Simulation summary

r²SCAN run on BeAl2SiN4 [I-42m] finished: lattice thermal conductivity κ_a at 300 K from r2SCAN BTE calculations = 102.00 W/(m·K), κ_L along b at 300 K (r2SCAN, phonon BTE) = 102.00 W/(m·K), κ_L along c at 300 K (r2SCAN-BTE) = 118.37 W/(m·K), cutoff MFP giving half of the total lattice thermal conductivity at 300 K by the BTE with the r2SCAN meta-GGA = 127.5 nm, direction-averaged phonon thermal conductivity of the isotopically pure crystal at 300 K from the Boltzmann transport equation with r2SCAN = 108.58 W/(m·K), proportion of heat-carrying phonon scattering due to four-phonon interactions in an r2SCAN BTE calculation at 300 K = 2.4 %
r²SCAN run on (101) AgAlSiTe4 surface [I-4] finished: surface energy = 0.4 J m-2
r²SCAN, of the electrons alone, at long wavelengths run on calcium pyrotantalate [C2/m] finished: birefringence Δn = 0.087, optical index n = 1.790
r²SCAN run on Fe5Ir4 [I4/mmm] finished: formation energy from the elements = -0.1 eV/atom
r²SCAN run on beta-boron oxide [Cmc21] finished: cell volume per atom = 7 Å³ per atom [measured: B2O3 (P3121): volume 9.05 Å³/atom (diffraction)]
r²SCAN run on Rh3Cu2Sb [P-3m1] finished: cell volume per atom = 14 Å³ per atom
r²SCAN run on Ir2InB2 [Cmmm] finished: ρ = 14.03 g cm⁻³, formation energy ΔE_cp relative to the most competing phases = 363 meV per atom, atomisation energy per atom = 5.67 eV/atom, density of states at the Fermi energy = 0.27 per eV per atom
r²SCAN+rVV10 run on chalcopyrite MgSnAs2 finished: max. principal κ_L (300 K, BTE, r2SCAN) = 13.43 W/(m·K)
r²SCAN+rVV10 run on Sr4Nb5O15 [C2/m] finished: formation energy from the elements = -3.2 eV/atom
r²SCAN+rVV10 run on Dy2TeSe2 [Pnma], (013) surface finished: surface energy = 0.7 J m-2
HSE06 run on Ca2BiScO6 [P21/c] finished: computed energy band gap = 3.7 eV
DD-r²SCANH with spin-orbit coupling run on gamma-tellurium dioxide [P212121] finished: smallest vertical gap relative to the band gap E_g, both from DD-r2SCANH = 0.22 eV
r²SCAN run on MgAu3 [Pm-3m] finished: bulk modulus K = 127 GPa
Boltzmann equation in r²SCAN, with Sn's mass set to 28.1 run on Fe2SnS4 [Pnma], temperature: 300, grain: 50, mass of: Sn, mass: 28.1 (remark: without scattering by spins) finished: κ_L along b at 300 K (r2SCAN, phonon BTE, modified mass for one element) = 0.97 W/(m·K), phonon thermal conductivity in the c direction at 300 K from the BTE with r2SCAN force constants and one element assigned a different mass = 1.16 W/(m·K), average lattice thermal conductivity at 300 K for a grain size of 50 nm (BTE, r2SCAN, atomic mass of one element modified) = 0.84 W/(m·K)
G0W0 with spin-orbit coupling run on Ga2Te5 [I4/m] finished: computed energy band gap = 1.6 eV [measured: Ga2Te5 (I4/m): smallest direct gap 1.36 eV (film, optical absorption corrected for scattering)]
HSE06 run on HgOsO4 [P2/c] finished: computed minimum vertical gap between the valence and conduction bands = 1.07 eV